Calculated properties

Q: What does HSE06+D3(BJ) give for In2Sb4S8ClF in Cm?
A: The calculated Eg is 2.14 eV.

Task: estimate the DFT-HSE06 result for Sr₂RhH₅ in No. 107.
Answer: a 5.332 Å, unit cell dimension c 7.749 Å, density 4.268 g cm⁻³, mean distance to the closest neighbouring atom 1.937 Å and mean nearest-neighbour (NN) distance of strontium for a coordination number of 10 2.703 Å
In experiments on Sr2RhH5 (fluorite-type metal lattice, Fm-3m), the density is 4.2 g/cm³.

Task: estimate the DFT-r2SCAN result for the (010) Sc₆Zn₅Sn surface in No. 65 (slab thickness = 7.1 Å).
Answer: surface energy γ 1.47 J m-2

Task: estimate the MACE-MPA-0 (machine-learned potential) result for Mo incorporated on the Zr sublattice in Sc₃ZrSn₂N₂ in No. 156 (1 out of 4).
Answer: substitution energy E_sub 1.81 eV

Task: estimate the DFT-HSE06 result for the (100) surface of Ra2ZrO4 in I4/mmm (10.5 Å film).
Answer: calculated Eg 3.15 eV

Q: What does DFT-PBEsol give for PdNi3 in P4/mmm?
A: The density of states within about 0.2 eV of the Fermi energy is 1.597 states/eV per atom, the Fermi velocity averaged over the Fermi surface is 2.379 10⁵ m/s, the near-EF spin polarization is -74.22 %, the shear modulus (VRH average) is 89.37 GPa, the Young's modulus E in the Hill approximation is 235.8 GPa and the second-order elastic constant C11 is 345.6 GPa.

Task: estimate the DFT-HSE06 result for the (112̄0) ordered Mg₀.₄Cd₀.₆Te surface in No. 160 (slab thickness = 6.9 Å).
Answer: calculated Eg 2.58 eV
When Mg0.4Cd0.6Te (alloy, F-43m) is measured, the band gap is 2.35 eV (film, 5 K).

Task: estimate the DFT-r2SCAN result for the (0001) surface of YLuO3 in R-3 (9.9 Å film).
Answer: VBM depth below vacuum 3.58 eV

Task: estimate the TM result for Pd₃B in No. 182.
Answer: cell volume per atom 13.1 Å³/atom
Experiment gives Pd3B (Pnma) a volume of 12.49 Å³/atom (diffraction).

Task: estimate the DFT-r2SCAN result for the (001) Zn₂SiF₈ surface in No. 12 (slab thickness = 8.5 Å).
Answer: EA 3.31 eV

Task: estimate the DFT-HSE06 result for Se incorporated on the Bi sublattice in Rb₂KAu₃Bi₂ in No. 166 (1 out of 8) (remark: doubtful).
Answer: substitution energy E_sub -0.19 eV

Q: What does DFT-HSE06 give for MgNd₂Ni₂ in No. 127?
A: The density of states within about 0.2 eV of the Fermi energy is 0.559 states/eV per atom, the near-EF spin polarization is 2.85 % and the largest local magnetic moment (spin contribution) is 3.058 μB.

Q: What does DFT-PBEsol give for a neutral vacancy on the Pd sublattice in CoPdSb₂ in No. 164 (supercell size: 36 atoms)?
A: The density of states within about 0.4 eV of the Fermi energy is 0.618 states/eV per atom.

Task: estimate the SOGGA result for Ir substituting for Ag in AgAlO2 in Pna21 (1 in 8) (remark: doubtful: it includes the strain energy of another functional's geometry).
Answer: substitution energy E_sub 2.74 eV

Q: What does PET-OMat-S (machine-learned potential) give for Mg₄IrPtSi₂ in No. 187?
A: The K0 is 100 GPa.

Q: What does DFT-r2SCAN give for a neutral Ta interstitial in Ta3RuSe8 in Cm (24-atom cell)?
A: The density of states within about 0.4 eV of the Fermi energy is 0.382 states/eV per atom.